DFT results

At the r2SCAN+U+rVV10 level, CoSbF6 [P-1] shows a volume per atom of 13.1 A^3/atom.
At the r2SCAN+rVV10 level, HfCrO$_5$ [Pnnm] shows a volume per atom of 12.4 A^3/atom.
At the DFT-r2SCAN level, InMn$_2$Li [Fm$\bar{3}$m] shows a volume per atom of 16.9 A^3/atom.
According to r2SCAN+rVV10, WSc$_2$Te$_5$ [P$\bar{1}$] has a volume per atom of 29.1 A^3/atom.
At the DFT-r2SCAN level, Ca3NbO5 [P21/c] shows a volume per atom of 13.1 A^3/atom.
At the DFT-r2SCAN level, InGeO [Cmme] shows a volume per atom of 20.1 A^3/atom.
At the r2SCAN+U level, FeMnCu$_4$O$_6$ [Cm] shows a volume per atom of 11.3 A^3/atom.
According to DFT-r2SCAN, Hf5Fe2Cu [P3m1] has a volume per atom of 17.8 A^3/atom.
According to r2SCAN+U, Cu3WO6 [Pa-3] has a volume per atom of 11.7 A^3/atom. Experimentally, it has a volume of 11.75 Å³/atom (diffraction).
At the DFT-r2SCAN level, Nb2HgZn2Al2Si2 [Cmcm] shows a volume per atom of 16.4 A^3/atom.
According to DFT-r2SCAN, Ir$_5$SrGe$_3$ [P2$_1$/m] has a volume per atom of 16.4 A^3/atom.
According to DFT-r2SCAN, Nb$_2$SiO$_5$ [P$\bar{1}$] has a volume per atom of 11.8 A^3/atom.